Simulation summary

| formula | symmetry | theory | atomic volume [Å^3/atom] | measured |
|---|---|---|---|---|
| purple plague (AuAl2) | Fm-3m | SOGGA | 17.9 | volume 18.00 Å³/atom (diffraction) |
| ordered Sn0.5Si2.5N4 | Pm | r2SCAN+SOC | 11.3 | - |
| ZnPb3S3Se | R3m | r2SCAN+rVV10+SOC | 24.9 | - |
| Ti2TaAlC2 | P63mc | PBEsol | 12.6 | - |